Calculated properties

According to r2SCAN+D3(BJ), ScTaO4 [P-4m2] has an atomic volume of 10 Å³/atom.

According to MACE-MPA-0 (machine-learned potential), the potassium lanthanum hafnium oxide KLaHf2O6 [I-42m, no. 121] has an atomic volume of 14 Å³/atom.

At the r2SCAN+D3(BJ) level, rock-salt CaS shows an atomic volume of 23 Å³/atom. Experimentally, it has a volume of 23.03 Å³/atom (diffraction).

According to DFT (PBE), Ca2Co3Sb4 [I4/mmm] has an atomic volume of 21 Å³/atom.

According to CHGNet 0.3.0+D3(BJ) (machine-learned potential), W3MoS3Se5 [P3m1] (-2.4% biaxial strain in the (0001) plane) has an atomic volume of 18 Å³/atom.

At the DFT (PBE) level, the lead cadmium tin telluride PbCdSnTe3 [Cm, no. 8] shows an atomic volume of 33 Å³/atom.

According to optB88-vdW, CdHgSSe [R3m] has an atomic volume of 28 Å³/atom.

At the MACE-MPA-0 (machine-learned potential) level, the barium lanthanum gold oxide Ba2LaAu3O6 [P4/mmm, no. 123] shows an atomic volume of 18 Å³/atom.

At the DFT (PBEsol) level, TiSi [Cmmm] (+1.5% biaxial strain in the (010) plane) shows an atomic volume of 14 Å³/atom.

According to DFT (PBE), beta′-ZnAu has an atomic volume of 16 Å³/atom. In the lab, it shows a volume of 15.58 Å³/atom (diffraction).

According to r2SCAN+D3(BJ), the tantalum titanium silicide TaTi3Si4 [Pmmm, no. 47] has an atomic volume of 14 Å³/atom.

At the DFT (PBEsol) level, Au2Pt [P63/mmc] shows an atomic volume of 17 Å³/atom.

At the PET-OMAD-S (machine-learned potential) level, GeSi2O6 [C2, no. 5] (+1.2% (010) biaxial strain) shows an atomic volume of 13 Å³/atom.

According to PET-MAD-S 1.6 (machine-learned potential), Au3CuSn4 intermetallic [P2/m, no. 10] ([001] axis strained uniaxially by -2%) has an atomic volume of 22 Å³/atom.

At the MACE-MPA-0 (machine-learned potential) level, the lead zirconium hafnium oxide Pb3Zr2HfO9 [Pm, no. 6] shows an atomic volume of 15 Å³/atom.

According to rigid-ion Morse (force field), the strontium calcium titanium oxide Sr2CaTi3O9 [Cmmm, no. 65] ([010] axis strained uniaxially by +2%) has an atomic volume of 12 Å³/atom.

According to PET-OMAD-S (machine-learned potential), Heusler TiFe2Sn [Fm-3m] has an atomic volume of 13 Å³/atom. Experimentally, it has a volume of 14.01 Å³/atom (diffraction).

At the DFT (PBEsol) level, NbOS [Cmmm] shows an atomic volume of 15 Å³/atom.

According to PET-MAD-S 1.6 (machine-learned potential), the tantalum titanium carbide Ta3TiC4 [Pmmm, no. 47] ([010] axis strained uniaxially by -1.5%) has an atomic volume of 11 Å³/atom.

According to DFT (PBE), SnGeSi2O8 [P2/m] has an atomic volume of 10 Å³/atom.

According to PET-OMat-S (machine-learned potential), L12 PdAu3 [Pm-3m] has an atomic volume of 17 Å³/atom.

At the DFT (PBEsol) level, GaTlSeTe [Fmmm, no. 69] ([100] axis strained uniaxially by +0.8%) shows an atomic volume of 28 Å³/atom.

According to DFT (PBEsol), the hafnium titanium vanadium oxide Hf2TiVO8 [Pm, no. 6] (+2.25% (010) biaxial strain) has an atomic volume of 19 Å³/atom.

According to PBE+SOC, Se [Pm-3m, no. 221] has an atomic volume of 24 Å³/atom. In the lab, Se (P21/c) shows a volume of 29.25 Å³/atom (150 K, diffraction).